## ferric hypophosphite (Fe(H$_{2}$PO$_{2}$)$_{3}$) in R$\bar{3}$
HSE06 hybrid DFT results
calculated minimum direct band gap: 4.14 eV

## C$_{5}$H$_{4}$N$_{4}$S in Ibam
r2SCAN+rVV10 results
calculated minimum direct band gap: 2.41 eV

## Rb3GeF7 in P4/mbm
r2SCAN meta-GGA results
calculated minimum direct band gap: 5.67 eV

## Y$_{3}$BiO$_{7}$ in Cmcm
GW (G₀W₀@r2SCAN) results
calculated minimum direct band gap: 3.55 eV
Z factor at the valence band edge: 0.75
Z$_{CBM}$: 0.80
calculated SOC-corrected band gap: 3.38 eV
calculated smallest same-k valence-to-conduction gap with SOC: 3.59 eV

## perrhenyl fluoride (ReO$_{3}$F) in P2/c
HSE06 hybrid DFT results
calculated minimum direct band gap: 4.57 eV
calculated SOC-corrected band gap: 4.48 eV
calculated smallest same-k valence-to-conduction gap with SOC: 4.53 eV

## FeGeOS in Pca2$_{1}$
r2SCAN meta-GGA results
calculated minimum direct band gap: 0.89 eV

## NiInCr4Se8 in F-43m
HSE06 hybrid DFT results
calculated minimum direct band gap: 1.02 eV

## copper germanate (CuGeO$_{3}$) in Pbam
HSE06 hybrid DFT results
calculated minimum direct band gap: 4.03 eV
measured: CuGeO3 (dehydrated dioptase type, R-3): band gap = 3.47 eV (powder, 300 K, UV-VIS reflectance)

## ScIn(BO$_{3}$)$_{2}$ in R$\bar{3}$
HSE06 hybrid DFT results
calculated minimum direct band gap: 6.28 eV
calculated SOC-corrected band gap: 5.99 eV

## PuBr$_{3}$·6H$_{2}$O in P2/c
HSE06 hybrid DFT results
calculated minimum direct band gap: 3.57 eV

## C14H12O3 in P-1
r2SCAN+rVV10 results
calculated minimum direct band gap: 3.15 eV

## ordered ZnSe$_{0.75}$S$_{0.25}$ in R3m
GW (G₀W₀@r2SCAN) results
calculated minimum direct band gap: 2.79 eV
Z factor at the valence band edge: 0.79
Z$_{CBM}$: 0.81
calculated SOC-corrected band gap: 2.67 eV
calculated smallest same-k valence-to-conduction gap with SOC: 2.67 eV

## K$_{2}$LiFeCl$_{6}$ in Fm$\bar{3}$m
HSE06 hybrid DFT results
calculated minimum direct band gap: 2.88 eV

## Cs2Ge2S5 in C2/c
HSE06 hybrid DFT results
calculated minimum direct band gap: 3.69 eV
calculated SOC-corrected band gap: 3.68 eV

## Ca2(PO4)Br in Pbcm
HSE06 hybrid DFT results
calculated minimum direct band gap: 5.91 eV
calculated SOC-corrected band gap: 5.89 eV

## C$_{10}$H$_{5}$F$_{5}$Fe in P2$_{1}$/m
HSE06 hybrid DFT results
calculated minimum direct band gap: 4.93 eV
calculated SOC-corrected band gap: 4.86 eV

## scandium formate (Sc(HCO$_{2}$)$_{3}$) in R$\bar{3}$c
HSE06 hybrid DFT results
calculated minimum direct band gap: 5.56 eV
calculated SOC-corrected band gap: 5.54 eV

## CaCr2O4 in Fd-3m
r2SCAN+U results
calculated minimum direct band gap: 3.02 eV

## Cs$_{2}$KMgF$_{6}$ in Fm$\bar{3}$m
HSE06 hybrid DFT results
calculated minimum direct band gap: 0.64 eV

## Tl$_{3}$Mn$_{2}$Br$_{3}$Cl$_{4}$ in Immm
HSE06 hybrid DFT results
calculated minimum direct band gap: 4.36 eV
calculated SOC-corrected band gap: 3.90 eV

## Ag$_{2}$PbCdCl$_{6}$ in R$\bar{3}$
HSE06 hybrid DFT results
calculated minimum direct band gap: 4.23 eV
calculated SOC-corrected band gap: 3.73 eV
calculated smallest same-k valence-to-conduction gap with SOC: 3.91 eV

## K$_{3}$ErBi$_{2}$S$_{6}$ in C2/m
HSE06 hybrid DFT results
remark: 4f levels left out
calculated minimum direct band gap: 2.82 eV

## CsK2Bi2Br9 in P321
HSE06 hybrid DFT results
calculated minimum direct band gap: 3.13 eV
calculated SOC-corrected band gap: 2.13 eV
calculated smallest same-k valence-to-conduction gap with SOC: 2.33 eV

## SrEuPBr in R3m
HSE06 hybrid DFT results
calculated minimum direct band gap: 1.37 eV

## Gd$_{2}$GeWO$_{8}$ in I$\bar{4}$
HSE06 hybrid DFT results
calculated minimum direct band gap: 4.81 eV
calculated SOC-corrected band gap: 4.57 eV

## magnesium germanium phosphide (MgGeP$_{2}$) in P$\bar{4}$m2
HSE06 hybrid DFT results
calculated minimum direct band gap: 1.05 eV
calculated SOC-corrected band gap: 1.02 eV
measured: MgGeP2 (sphalerite, F-43m): band gap = 2.0 eV

## W2SeS3 in Pm
GW (G₀W₀@r2SCAN) results
calculated minimum direct band gap: 2.13 eV
Z factor at the valence band edge: 0.76
Z$_{CBM}$: 0.77
calculated SOC-corrected band gap: 1.40 eV
calculated smallest same-k valence-to-conduction gap with SOC: 1.81 eV

## Ag$_{2}$Bi$_{2}$O$_{2}$SeS in P4mm
r2SCAN meta-GGA results
calculated minimum direct band gap: 1.04 eV
calculated SOC-corrected band gap: 0.55 eV

## LaYH$_{2}$Cl$_{4}$ in P$\bar{6}$m2
HSE06 hybrid DFT results
calculated minimum direct band gap: 5.27 eV
calculated SOC-corrected band gap: 5.26 eV

## Nd$_{2}$NiMnO$_{6}$ double perovskite
HSE06 hybrid DFT results
remark: 4f levels left out
calculated minimum direct band gap: 3.36 eV

## CdMn$_{3}$Br$_{8}$ in R$\bar{3}$m
r2SCAN+U+rVV10 results
calculated minimum direct band gap: 3.12 eV

## Li2CeSe3 in C2/m
HSE06 hybrid DFT results
calculated minimum direct band gap: 1.90 eV
calculated SOC-corrected band gap: 1.74 eV